Calculated properties

compound & symmetry & functional & remark & result & observed \\
\hline
Ca$_{4}$PI$_{5}$ & C2/m, #12 & DFT (PBEsol) & - & density 3.986 g cm⁻³; mean nearest-neighbour (NN) spacing 2.984 Å; unit cell dimension a 19.02 Å; unit cell dimension b 4.307 Å; c 8.634 Å; β (conventional cell) 103.4 ° & - \\
MnSr$_{2}$O$_{2}$F$_{2}$ & I4/mmm, #139 & r2SCAN meta-GGA & not the ground state & density 4.924 g cm⁻³; mean nearest-neighbour (NN) spacing 2.243 Å; unit cell dimension a 3.913 Å; c 13.22 Å; Mn-site bond length averaged over the 4 nearest neighbours 1.956 Å & - \\
Zr$_{3}$C$_{2}$ & C2/m, #12 & r2SCAN meta-GGA & - & density 6.279 g cm⁻³; mean nearest-neighbour (NN) spacing 2.288 Å; unit cell dimension a 5.785 Å; unit cell dimension b 9.999 Å; c 5.785 Å; β (conventional cell) 109.8 ° & - \\
HgK$_{2}$SiS$_{3}$Se & Cm, #8 & r2SCAN meta-GGA & - & density 3.763 g cm⁻³; mean nearest-neighbour (NN) spacing 2.455 Å; unit cell dimension a 7.869 Å; unit cell dimension b 7.892 Å; c 7.138 Å; β (conventional cell) 106.3 ° & - \\
CoYH$_{6}$ & R$\bar{3}$m, #166 & r2SCAN meta-GGA & - & density 4.348 g cm⁻³; mean nearest-neighbour (NN) spacing 1.611 Å; unit cell dimension a 4.292 Å; c 11.05 Å; Co-site bond length averaged over the 6 nearest neighbours 1.502 Å & - \\
thortveitite-type Lu$_{2}$Si$_{2}$O$_{7}$ & - & r2SCAN meta-GGA & - & density 6.237 g cm⁻³; mean nearest-neighbour (NN) spacing 1.731 Å; unit cell dimension a 6.758 Å; unit cell dimension b 8.831 Å; c 4.727 Å; β (conventional cell) 102.1 ° & density 6.02 g/cm³ (type C (monoclinic), powder, 293 K, pycnometer), a = 6.762, b = 8.835, c = 4.711 Å (293 K, X-ray diffraction, on the paper's own axes) \\
Al$_{2}$Ge$_{2}$O$_{7}$ & C2/m, #12 & HSE06 hybrid DFT & - & density 4.406 g cm⁻³; mean nearest-neighbour (NN) spacing 1.767 Å; unit cell dimension a 5.947 Å; unit cell dimension b 8.305 Å; c 4.854 Å; β (conventional cell) 101.9 ° & - \\
Co$_{3}$Fe$_{2}$Si & P$\bar{3}$m1, #164 & r2SCAN meta-GGA & - & density 7.848 g cm⁻³; mean nearest-neighbour (NN) spacing 2.428 Å; unit cell dimension a 3.978 Å; c 4.889 Å; Si-site bond length averaged over the 8 nearest neighbours 2.438 Å & - \\